GGA-PBEsol gives Ga2CrTeO8 [Cmmm] (-2.4% biaxial strain in the (001) plane) a volume per atom of 9.9 Å³ per atom.
rVV10 predicts that C38H40Cl6N6O2S2 [P-1] (at 2 GPa) has a unit cell dimension a of 7.831 Å, a b lattice parameter of 9.307 Å, a unit-cell parameter c of 13.56 Å, a crystal density of 1.651 g/cm3, an avg. NN distance r_NN of 1.203 Å and a shortest bond length from N to its first coordination sphere of 1.166 Å. When C38H40Cl6N6O2S2 (P-1) is measured, a = 8.365, b = 10.028, c = 14.09 Å (single crystal, 173 K, single-crystal X-ray diffraction, on the paper's own axes).
mBEEF gives Os1 Ta3 [No. 223] (+1.5% uniaxial strain along [110]) a calculated E_gap of 0.00 eV.
LDA predicts that zinc telluride [No. 194] (started as NiAs type) has a volume per atom of 22.2 Å³ per atom. Experimentally, ZnTe (F-43m) has a volume of 28.22 Å³/atom (diffraction).
HSE06+D3 predicts that C1 Cu1 N1 O1 [No. 11] (+0.75% biaxial strain in the (001) plane) has an electron effective mass of 2.69 mₑ.
rigid-ion Morse (force field) gives Ca2ZnO3 [Immm] a bulk modulus B of 128 GPa.
GGA-PBEsol gives BaCaAsH [P63mc] an electron effective mass of 1.51 mₑ.
GGA-PBEsol gives Sr2Rh4NiP3 [P-4m2] (+2% biaxial strain in the (100) plane) a DOS within ~0.2 eV of E_F of 0.744 states/eV per atom, an electron spin polarization in an energy window around E_F of -0.91 %, a largest atomic spin magnetic moment of 0.296 Bohr magnetons and a mean in-plane stress (negative in compression) of 3.375 GPa.
LAK predicts that Ge2 Pb1 S3 [No. 164] has a volume per atom of 23.4 Å³ per atom.
optB88-vdW gives δ2-molybdenum mononitride (+3.6% shear strain between [11-20] and [1-100]) a DOS within ~0.2 eV of E_F of 0.500 states/eV per atom, a ⟨v_F⟩ of 6.550 10⁵ m/s, a strain energy per atom of 7.338 meV atom⁻¹ and a τ of 6.497 GPa.
HSE gives C6 Fe1 N6 Si2 [No. 164] a calculated minimum vertical band gap of 4.418 eV.
DD-PBE0 gives Al1 H5 Na2 [No. 123] (+3.6% biaxial strain in the (110) plane) a calculated minimum vertical band gap of 4.544 eV and a median energy of optical excitations of 9.475 eV.
LDA predicts that B4 Mn2 Nb1 [No. 71] has a magnetization M of 0.52 μ_B/atom.
HSE gives Cr4 Ta1 W4 [No. 139] (at 6 GPa) a calculated E_gap of 0.00 eV.
r²SCAN predicts that Mg8 O16 Si3 Ti1 [No. 6] has an average nearest-neighbor distance at the 4-coordinate Ti site of 1.809 Å.
evGW@r2SCAN gives O4 Pt1 Se1 [No. 63] (on the lattice of NiSeO4) a calculated minimum vertical band gap of 1.849 eV.
GGA-PBEsol predicts that Al4 As1 N2 Sb1 [No. 115] (on the lattice of Ga4N2AsSb) has a DOS within ~0.2 eV of E_F of 0.263 states/eV per atom.
SCAN+rVV10 gives B3 Cr1 [No. 166] a formation energy from the elements of -0.18 eV per atom.
r²SCAN gives weberite-type La3TaO7 [No. 63] a harmonic mean of the directional hole effective masses of 2.135 mₑ.
r²SCAN predicts that Co2 Sc2 Zn1 [No. 71] has a volume per atom of 15.5 Å³ per atom.
GGA-PBEsol predicts that In6N4PAs [P3m1] (at 2 GPa) has a calculated E_gap of 0.00 eV.
r²SCAN gives Ta1 V8 Zr3 [No. 160] a volume per atom of 16.1 Å³ per atom.
HSE gives MnFe3Co2Pt4 [Pmm2] a magnetization M of 1.99 μ_B/atom.
HSE gives Ge1 In1 Li1 Se4 [No. 82] a volume per atom of 26.4 Å³ per atom.
GGA-PBEsol gives Hf1 Nb2 Sn1 [No. 11] a unit cell dimension a of 4.308 Å, a b lattice parameter of 3.608 Å, a unit-cell parameter c of 10.30 Å, a crystal density of 10.22 g/cm3, an avg. NN distance r_NN of 2.832 Å and a cell angle beta (conventional cell) of 101.2 degrees.
r²SCAN gives HfTiRhCu3 [P4mm] (on the lattice of HfTiRhAu3) a power reflection coefficient at 589 nm of 51.52 %, a n at 589 nm of 3.393, an imaginary refractive index (589 nm) of 2.949, a n at 193 nm of 1.003 and an imaginary refractive index (193 nm) of 2.255.
GGA-PBEsol gives C1 Co2 Mg1 Rh1 [No. 123] (+1.5% biaxial strain in the (001) plane) a strain energy per atom of 7.058 meV atom⁻¹ and a mean in-plane stress (negative in compression) of 6.596 GPa.
rev-vdW-DF2 predicts that S2 Se4 Ti2 W1 [No. 156] has a volume per atom of 21.0 Å³ per atom.
LDA predicts that indium bismuthide [No. 123] (at 2 GPa) (remark: doubtful) has a ⟨v_F⟩ of 8.620 10⁵ m/s.
SCAN predicts that Cs4F3Br [Pmmm] has a calculated minimum vertical band gap of 5.064 eV.
LDA gives beta-silicon nitride (-2.4% uniaxial strain along [0001]) an electron effective mass of 0.77 mₑ. Measurements on Si3N4 (amorphous) find an electron mass of 0.5 m_e (film, approximate value).
r²SCAN predicts that lead bromochloride [No. 65] (on the lattice of CaBrCl) has an avg. NN distance r_NN of 2.777 Å and an average nearest-neighbor distance at the 6-coordinate Pb site of 2.828 Å.